First-principles data

compound, space group, system, theory, result, experimental value
zincite (ZnO), -, "(10-10) facet, thickness t = 8.4 Å", LDA+U, electron affinity (EA) 5.09 eV, electron affinity = 4.6 eV ((10-10) face)
Zr4CoAu, No. 97, -, DFT (PBE), B_0 125 GPa, -
Al, Fm-3m, "(110) surface, 9.9 Å film", DFT-LDA, density of states within about 0.2 eV of the Fermi energy 0.517 states/eV per atom, -
Tl3InGa2C3, No. 189, "(10-10) facet, thickness t = 21.4 Å", DFT (PBEsol), density of states within about 0.2 eV of the Fermi energy 0.221 states/eV per atom, -
orthorhombic tridymite (SiO2), No. 20, -, Tersoff (force field), volume 15.7 Å³ per atom, volume = 15.08 Å³/atom (diffraction)
Rb2PdC2, No. 164, -, DFT (PBEsol), mean clamped-ion dielectric constant 5.334; n_∞ (orientational average) 2.310, -
Al2AsSb, No. 156, "(11-20) facet, thickness t = 6.3 Å", DFT (PBEsol), ionisation energy 5.11 eV, -
In3PAs2, No. 156, -, DFT (PBEsol), E_f -0.19 eV per atom, -